RbCrBr3 (space group P63/mmc) by PBE => cell volume per atom 32 Å3/atom
Co2F7 (space group C2/c) by r2SCAN+U => cell volume per atom 13 Å3/atom
Mn2GeRuO6 (space group R-3) by r2SCAN+U => cell volume per atom 11 Å3/atom
RbF·H2O (space group Cmce) by r2SCAN+rVV10 => cell volume per atom 13 Å3/atom
beryllium carbonate (space group Ama2) by r2SCAN0 => cell volume per atom 10 Å3/atom
CuNi4O8 (space group Cm) by r2SCAN+U => cell volume per atom 10 Å3/atom
spinel FeSc2S4 by r2SCAN => cell volume per atom 21 Å3/atom; vs experimental value: volume = 20.82 Å³/atom (diffraction)
CsNaNiP2 (space group Cmcm) by r2SCAN => cell volume per atom 24 Å3/atom
Lu2GaAlO6 (space group Ibca) by HSE06 => cell volume per atom 12 Å3/atom
Li5Cr2RuO8 (space group C2) by r2SCAN => cell volume per atom 9 Å3/atom
MnFe2S4 (space group R3m) by r2SCAN+rVV10 => cell volume per atom 18 Å3/atom
Ni4O5 (space group P-3m1) by r2SCAN => cell volume per atom 9 Å3/atom
Y3Mn3In2Ga (space group P-62m) by r2SCAN => cell volume per atom 23 Å3/atom
sulvanite Cu3NbTe4 (space group P-43m) by HSEsol => cell volume per atom 26 Å3/atom
HgSnF8 (space group P-1) by optB86b-vdW => cell volume per atom 14 Å3/atom
CrPd7C (space group I4mm) by PBE => cell volume per atom 14 Å3/atom
VMo2N3 (space group P-62m) by r2SCAN => cell volume per atom 10 Å3/atom
cesium tellurium iodide (space group Fm-3m) by HSEsol => cell volume per atom 44 Å3/atom
Lu2PtSn (space group Fm-3m) by PBE => cell volume per atom 23 Å3/atom
ZrMoBe4 (space group F-43m) by r2SCAN => cell volume per atom 12 Å3/atom
RbTlGeO4 (space group I-4) by HSE06 => cell volume per atom 19 Å3/atom
Li4Ge (space group I4/m) by r2SCAN => cell volume per atom 16 Å3/atom
RbFeTe2 (space group C2/c) by r2SCAN+rVV10 => cell volume per atom 35 Å3/atom
ZrNbF6 (space group Fm-3m) by r2SCAN => cell volume per atom 19 Å3/atom